DFT results

rhombohedral MgAlInHfO₆ in #146
functional: MACE-MPA-0 (machine-learned potential)
elastic constant C44: 69.30 GPa
polycrystalline Poisson's ratio ν (Hill average): 0.296
polycrystalline longitudinal sound velocity: 6.508 km s⁻¹
v_t (polycrystal): 3.501 km s⁻¹
Debye temperature derived from elastic moduli: 518.1 K

InO in P41212
functional: r²SCAN
median of the optical transition energies: 5.328 eV

triclinic C₁₂H₇NO₃ in #2, at p = 3 GPa
functional: optB88-vdW
calculated lowest direct bandgap: 1.841 eV

rhombohedral Mg₅ZnSSe₅ in #146
functional: DFT-LDA
cell volume per atom: 24.5 A^3/atom

Ge3SiC2 in Cm, at 2.5 GPa
functional: GFN1-xTB (tight binding)
DOS within ~0.2 eV of E_F: 0.064 states/eV per atom

cubic TaNiCo₄ in #216
functional: mBEEF
remark: doubtful
ΔE_f: -0.08 eV atom⁻¹

trigonal Sn₃Si₅C₆Ge₂ in #156, ε_biax = +0.8% in the (0001) plane
functional: vdW-DF-cx
DOS within ~0.4 eV of E_F: 0.126 states/eV per atom

hexagonal RbYbS₂ in #194
functional: GGA-PBEsol
ε(0): 11.8

orthorhombic Co₂S in #63, at p = 4 GPa
functional: r²SCAN+D3(BJ)
a-axis length: 3.335 Å
b-axis lattice constant: 13.17 Å
c: 3.500 Å
mass density: 6.481 g cm⁻³
average nearest-neighbor distance ⟨d_NN⟩: 2.137 Å
shortest center-to-vertex distance in the S coordination polyhedron: 2.131 Å

tetragonal Ca₃SnO₅ in #140
functional: r²SCAN
mass density: 4.208 g cm⁻³
average nearest-neighbor distance ⟨d_NN⟩: 2.140 Å
a-axis length: 6.524 Å
c: 11.83 Å
average distance from the Sn site to its 4 nearest neighbors: 1.932 Å

orthorhombic lead carbonate in #59
functional: LAK
remark: doubtful
hole effective mass (harmonic mean over directions): 2.886 mₑ

tetragonal Zr₅Se₄ in #87, uniaxially strained by -1% along [110]
functional: GGA-PBEsol
cell volume per atom: 21.4 A^3/atom

Ta3WB3 in R3m, +1.5% uniaxial strain along [0001]
functional: MACE-MPA-0 (machine-learned potential)
strain energy: 1.220 meV atom⁻¹
longitudinal stress in uniaxial tension (+) or compression (−): 2.077 GPa

tetragonal CrZn in #123
functional: MS-PBEl
remark: not the ground state; doubtful
cell volume per atom: 12.3 A^3/atom

rhombohedral Cd₅Hg₂S₇ in #160
functional: PET-OMat-S (machine-learned potential)
remark: without LO-TO splitting
highest phonon wavenumber at q = 0 (without LO–TO splitting): 280 1/cm

trigonal lithium hexafluorohafnate in #162
functional: r²SCAN+SOC
cell volume per atom: 10.9 A^3/atom
experimental value: volume = 11.06 Å³/atom (293 K, diffraction)

tetragonal Pb₂MgSeTe₂ in #139
functional: GGA-PBEsol
remark: without LO-TO splitting
highest phonon wavenumber at q = 0 (without LO–TO splitting): 252 1/cm

tetragonal magnesium indium sulfide in #97, at p = 4 GPa
functional: HSE
calculated band gap E_g: 1.53 eV

monoclinic Al₄Se₃S₂ in #12
functional: PET-OMat-S (machine-learned potential)
lowest zone-centre optic mode frequency (negative when imaginary): 88.12 1/cm

monoclinic C₁₀H₂I₂O₂S₂ in #14, at p = 4.5 GPa
functional: DFT-LDA
calculated lowest direct bandgap: 0.430 eV

trigonal NaCrSe₂ in #164, at p = 4.5 GPa
functional: GGA-PBEsol
a-axis length: 3.630 Å
c: 6.610 Å
mass density: 5.128 g cm⁻³
average nearest-neighbor distance ⟨d_NN⟩: 2.586 Å
shortest center-to-vertex distance in the Na coordination polyhedron: 2.866 Å
distance from Na to its farthest first-shell neighbor: 2.866 Å

orthorhombic In₃AlNP₃ in #38, in the unit cell of Ga₃AlNP₃
functional: HSE
calculated lowest direct bandgap: 0.511 eV

monoclinic Hf₆AlGa₂N₃ in #12
functional: r²SCAN
DOS within ~0.4 eV of E_F: 0.327 states/eV per atom

TiRuNi3Al3 in Amm2, +1.6% uniaxial strain along [100], other dimensions held
functional: r²SCAN
calculated band gap E_g: 0.00 eV

rhombohedral BeHg₆Te₇ in #146
functional: HSEsol
calculated band gap E_g: 0.41 eV

Hf3TiO8 in R-3m
functional: rSCAN
hole effective mass (harmonic mean over directions): 0.750 mₑ

tetragonal TbPdAl₅ in #123
functional: HSE
cell volume per atom: 18.2 A^3/atom

monoclinic Ba₂Au₆AlTl₅ in #6
functional: GGA-PBEsol
ΔE_f: -0.36 eV atom⁻¹

monoclinic TaNb₃AsP₃ in #8, ε_biax = -1.5% in the (001) plane
functional: r²SCAN
DOS within ~0.2 eV of E_F: 0.122 states/eV per atom
strain energy: 7.682 meV atom⁻¹
mean biaxial stress (tension positive): -4.950 GPa

cubic Co₂GaGe in #225, in the unit cell of Co₂AlGe
functional: HSE
DOS within ~0.2 eV of E_F: 0.242 states/eV per atom
spin polarization near E_F: 2.13 %
maximum local spin moment: 1.010 μ_B

NbW4Mo in C2/m
functional: MACE-MPA-0 (machine-learned potential)
cell volume per atom: 16.3 A^3/atom

orthorhombic PbCd₂STe₂ in #44, (001) in-plane biaxial strain of +1.5%, no out-of-plane cell relaxation
functional: GGA-PBEsol
strain energy: 3.814 meV atom⁻¹
mean biaxial stress (tension positive): 1.197 GPa